At the r2SCAN meta-GGA level, Tc5ZnGa3Si6 (space group Cc) shows a magnetic moment of 0.00 μB per atom.
At the r2SCAN meta-GGA level, LaTaTeO6 (space group P321) shows a volume of 14.2 Å³ per atom.
At the r2SCAN meta-GGA level, Zr4Ti3GeO16 (space group P1) shows a bulk modulus of 180 GPa.
According to r²SCAN+rVV10, RbPd2As2 (space group Pnma) has a formation energy of -0.50 eV per atom.
At the r²SCAN+U+rVV10 level, SrMnBr6 (space group R-3) shows a density of 4.32 g/cm³ and an energy above competing phases of 162 meV/atom.
At the HSE06 hybrid DFT level, TlScTe3 (space group P21/c) shows a theoretical least direct gap of 1.53 eV.
According to r2SCAN meta-GGA, Os2AgAu2Al3 (space group P4mm) has a phonon-limited resistivity at 300 K of 11.2 μΩ cm.
According to r²SCAN, from the Fermi surface, AlHf4N3 (space group P6_3/mmc) has a mean plasma frequency of 3.03 eV.
At the r2SCAN meta-GGA level, LiTcNiSi (space group F-43m) shows a density of 6.97 g/cm³, a cohesive energy of 4.58 eV/atom and a states at Fermi level of 0.63 per eV per atom.
According to r²SCAN+rVV10, ScCrC2 (space group P6_3/mmc) has a magnetic moment of 0.00 μB per atom.
At the HSE06 hybrid DFT level, spinel MgAl2Se4 shows a theoretical band gap of 2.59 eV.
At the vdW-DF3-opt2 level, LiWN2H3 (space group P-6m2) shows a magnetic moment of 0.00 μB per atom.
According to r2SCAN meta-GGA, CuNi3O4 (space group I4/mmm) has a largest atomic moment of 1.57 μB, a magnetisation of 0.00 T and a size of the spin polarisation at Fermi level of 0.0 %.
At the r2SCAN meta-GGA level, spinel copper cobalt sulfide shows a formation energy of -0.52 eV per atom.
At the GGA-PBEsol level, Th2(CN2)N2 (space group Cmce) shows a volume of 14.2 Å³ per atom.
According to DD-r²SCANH with spin-orbit coupling, TlY2GaS4 (space group R-3m) has an excess of the least direct gap over the band gap by DD-r2SCANH of 1.00 eV.
At the r²SCAN+rVV10 level, BrCl2 (space group Cmce) shows a field gradient Vzz at Cl of 54.40 10²¹ V/m², an asymmetry η of the gradient at Cl of 0.07, a quadrupole resonance frequency of ³⁵Cl of 53.77 MHz and a quadrupole coupling of ³⁵Cl of 107.47 MHz.
At the TASK level, CaGaF5 (space group C2/c) shows a theoretical band gap of 9.07 eV.
At the r2SCAN meta-GGA level, magnesium thiocyanate (Mg(SCN)2) (space group P2_1/c) (remark: without LO-TO splitting) shows a highest zone-center phonon of 2184 cm⁻¹.
According to r2SCAN meta-GGA, K5Nb4SbO15 (space group Cm) has a density of 4.83 g/cm³, an energy above competing phases of 7 meV/atom and a cohesive energy of 5.58 eV/atom.
According to r²SCAN+D4, tungsten disulfide (WS2) (space group R-3m) has a volume of 19.0 Å³ per atom. When WS2 (R3m) is measured, the volume is 17.74 Å³/atom (diffraction).
According to r²SCAN+rVV10, Sr2YSbO6 (space group Fm-3m) has a lowest optical vibration at Γ of -173 cm⁻¹ and a highest vibration at Γ, with the longitudinal shift of 829 cm⁻¹.
According to r2SCAN meta-GGA, TiMoSi (space group P-62m) has a volume of 15.0 Å³ per atom.
According to r2SCAN meta-GGA, TiFeRh2 (space group Fm-3m) has a density of 9.22 g/cm³, an energy above competing phases of 85 meV/atom, a cohesive energy of 5.59 eV/atom and a states at Fermi level of 1.05 per eV per atom.